Computed values

DD-RSH-CAM run on Sr2Sc2O5 (space group P4/mmm) finished: calculated smallest direct gap = 4.732 eV, median energy of the optical transitions = 11.10 eV
DFT (LDA) run on WMoO6 (space group R3m) finished: calculated smallest direct gap = 2.078 eV
DFT (LDA) run on Be2SbN3 (space group Cmc21) finished: calculated smallest direct gap = 1.929 eV
DFT-HSE06 run on Hg2Mg2SSe3 (space group #160), uniaxially strained by +1.5% along [1-100] finished: calculated smallest direct gap = 0.893 eV, energy relative to the unstrained cell = 0.615 meV/atom, uniaxial stress, positive in tension = 0.716 GPa
DFT (LDA) run on CsGeO6Cl (space group P312) finished: calculated smallest direct gap = 2.241 eV
evGW@r²SCAN run on In2Ba3As2P2 (space group #8), (001) in-plane biaxial strain of +0.75% finished: calculated smallest direct gap = 1.124 eV
rMGGAC run on ordered BeCl1.5I0.5 (space group #8) finished: calculated smallest direct gap = 6.699 eV
HSEsol run on C2Cl2FNS (space group #19), +3.6% biaxial (001) strain at constant perpendicular cell length finished: calculated smallest direct gap = 5.187 eV
DD-PBE0 run on TaRb3Te4 (space group #217), +3.6% biaxial (001) strain at constant perpendicular cell length finished: calculated smallest direct gap = 2.640 eV
PBEsol+D3(BJ) run on Cu2BaO2 (space group #141), at the lattice parameters of SrCu2O2 finished: calculated smallest direct gap = 1.178 eV
HSE06+D3(BJ) run on P4S9 (space group #14) finished: calculated smallest direct gap = 3.506 eV
DFT-HSE06 run on ordered Mg0.5Cd0.5Te (space group #164) (remark: doubtful) finished: calculated smallest direct gap = 1.009 eV
DFT-PBEsol run on Cd3MgSSe3 (space group #156), -4.5% biaxial (0001) strain at constant perpendicular cell length finished: calculated smallest direct gap = 1.029 eV
HSE06+D3(BJ) run on C7H11NO5 (space group P-1), -2% uniaxial strain along [010] finished: calculated smallest direct gap = 3.966 eV, uniaxial stress, positive in tension = -0.287 GPa
PBE0-1/3 run on Na2La2SbCl5 (space group I4/mmm), at 1 GPa finished: calculated smallest direct gap = 1.373 eV
r²SCAN+rVV10 run on GaIn5P4Sb2 (space group #25) finished: calculated smallest direct gap = 0.188 eV
DD-r²SCANH run on C9H7N5 (space group #2), at p = 3 GPa finished: calculated smallest direct gap = 5.889 eV
r²SCAN+D3(BJ) run on dry ice (CO2), at p = 0.5 GPa finished: calculated smallest direct gap = 7.536 eV
DFT-HSE06 run on UO3 (space group P212121) finished: calculated smallest direct gap = 3.832 eV [lab value: UO3 (P21): band gap 2.17 eV (experimental value quoted from Idriss)]
r²SCANh run on C10H12N2O8S2 (space group P-1), at 1.5 GPa finished: calculated smallest direct gap = 4.895 eV
B3LYP run on ZrAg2BaTeS2Se (space group #1) finished: calculated smallest direct gap = 2.634 eV
DFT-HSE06 run on Zn3HgS3Te (space group #156) finished: calculated smallest direct gap = 0.753 eV
HSE06+D3 run on C6H4BrNO (space group P21/c), at 4 GPa finished: calculated smallest direct gap = 3.892 eV, hole mass (harmonic mean over directions) = 2.837 m_e
DFT-HSE06 run on SnZnAgNaS4 (space group #82), (100) in-plane biaxial strain of +3% finished: calculated smallest direct gap = 2.001 eV, energy relative to the unstrained cell = 6.053 meV/atom, mean in-plane stress, positive in tension = 1.266 GPa